DFT results

When Ta3WCo2 (space group Fmm2) (-1.5% biaxial strain in the (001) plane) is calculated with r2SCAN meta-GGA, the frequency of the lowest Γ-point optical mode (negative values denote imaginary frequencies) is 92.73 1/cm.
We ran PET-MAD-S 1.6 (machine-learned potential) on MgLaY (space group Cmcm) and found that its formation enthalpy is -0.07 eV atom⁻¹.
We ran AK13 on Ba4TlIn3Sb4 (space group Cm) and found that its hole eff. mass (directional harmonic avg.) is 0.572 m_e.
We ran r2SCAN meta-GGA on InTl2 (space group I4/mmm) and found that its DOS within ~0.2 eV of E_F is 0.433 states/eV per atom and its Fermi velocity averaged over the Fermi surface is 9.508 10⁵ m/s.
When CoCu2Sn2 (space group P-6m2) is calculated with r2SCAN meta-GGA, the formation enthalpy is 0.03 eV atom⁻¹.
We ran GGA-PBEsol on KNa2P (space group Pmmn) (remark: without LO-TO splitting) and found that its highest-frequency Γ mode without LO–TO splitting is 230 1/cm.
When α-GeTe (space group R3m) (+0.5% uniaxial strain along [1-100]) is calculated with WC, the V/N is 26.3 Å^3/atom. In the lab, unstrained GeTe (Fm-3m) shows a volume of 26.81 Å³/atom (diffraction).
When ScAu3Al2 (space group P4/mmm) is calculated with GGA-PBEsol, the bulk elastic modulus is 131 GPa.